First-principles data

Formula, Space group, Case, Theory, Remark, Result, experiment
MnCoPt2, #119, -, r²SCAN+rVV10, -, density 14.98 g/cm³; energy above competing phases 121 meV/atom; cohesive energy 5.52 eV/atom; states at Fermi level 0.60 per eV per atom, -
rock-salt BaS, #225, -, DD-RSH-CAM with spin-orbit coupling, -, calculated band gap 3.78 eV, "band gap = 3.81 eV (NaCl type, single crystal, 2 K, indirect, X conduction band to Γ valence band)"
FeNbO4, #18, -, r²SCAN+rVV10, -, volume 10.8 Å³/atom, FeNbO4 (P2/c): volume = 10.82 Å³/atom (diffraction)
AgTaO3, #167, -, DFT-r2SCAN, -, density 9.23 g/cm³; cohesive energy 6.10 eV/atom, AgTaO3 (perovskite type): density = 9.244 g/cm³ (X-ray cell volume)
SbAsS3, #14, -, DFT-HSE06, -, calculated band gap 2.46 eV, "SbAsS3 (amorphous): optical gap = 1.93 eV (film, 298 K, indirect allowed Tauc fit, as-prepared, optical transmission)"
Na2DyScSe4, #166, -, r²SCAN+rVV10, 4f moments left out, net magnetic moment 0.00 μB/atom, -
Mg2NiMn3O8, #2, -, DFT-r2SCAN, -, net magnetic moment 0.07 μB/atom, -
Li3TlO2, #12, -, r²SCANh, -, volume 12.5 Å³/atom, -
KNbO3, Amm2, -, "an optimally tuned hybrid (PBE-based, with a spin-orbit correction)", -, "calculated excess of the least direct gap over the band gap, by the optimally tuned hybrid 0.92 eV", -
double perovskite LiLa2MoO6, -, -, DFT-r2SCAN, the magnetic order is undecided, largest atomic moment 0.48 μB; magnetisation 0.09 T; lead of parallel spins over the best other order 1 meV per magnetic atom, -
Zr7Be2Te2, C2/m, no spin, DFT-r2SCAN, -, volume 20.6 Å³/atom, -
TlCrCl3, #15, -, "PBEsol, on the structure from r²SCAN+U, of the electrons alone", -, refractive index in PBEsol 2.186; birefringence in PBEsol 0.287, -
Gd4N3H2F, #160, -, DFT-r2SCAN, -, largest atomic moment 6.90 μB; magnetisation 2.41 T; lead of parallel spins over the best other order 0.0 meV per magnetic atom, -
ThCoSi3, #107, -, DFT-r2SCAN, -, volume 16.3 Å³/atom, -
Na4NiOF4, #160, -, r²SCAN+U, -, energy above competing phases 70 meV/atom, -
CsKH2, #194, -, r²SCAN+rVV10, -, density 2.78 g/cm³; energy above competing phases 15 meV/atom; cohesive energy 1.88 eV/atom, -
Bi4Te3Se3, #31, -, DFT-HSE06, -, calculated least direct gap 1.20 eV, -
BaMo2O5(SeO3)2, #36, -, DFT-r2SCAN, -, formation energy -1.84 eV/atom, -
MgOs2Si, #225, -, DFT-PBE, -, net magnetic moment 0.00 μB/atom, -
PbLa2CoO6, #14, -, DFT-r2SCAN, -, density 7.76 g/cm³; energy above competing phases 99 meV/atom; cohesive energy 5.65 eV/atom, -
W4GeTe, Pmma, -, DFT-PBE, -, formation energy 0.20 eV/atom, -
KBaMnFe3O7, #173, -, r²SCAN+U, -, net magnetic moment 0.00 μB/atom, -
Cs4IrO4, #12, -, DFT-r2SCAN, -, largest atomic moment 1.17 μB; magnetisation 0.00 T; lead of parallel spins over the best other order -4 meV per magnetic atom, -
Ni5Cr2O8, #71, -, r²SCAN+U, -, net magnetic moment 0.13 μB/atom, -
LiSrBi, #62, -, r²SCAN+D3, -, formation energy -1.03 eV/atom, -
Be3(BO3)F3, Cmc21, -, DFT-r2SCAN, -, formation energy -3.14 eV/atom, -
(As4S6)(AsCl3)(SCl4), #1, -, r²SCAN+D4, -, calculated band gap 1.47 eV, -
KSi2As3, C2/m, -, DFT-r2SCAN, -, net magnetic moment 0.00 μB/atom, -
BaMnF4, #36, -, DFT-PBE, -, formation energy -3.11 eV/atom, -
LiGaSnSe4, #82, -, r²SCAN+rVV10, -, formation energy -0.76 eV/atom, -
Na2LiAlF6, P21/c, -, DFT-PBE, -, net magnetic moment 0.00 μB/atom, -
TlUO3, Pm-3m, -, DFT-r2SCAN, -, bulk modulus 148 GPa, -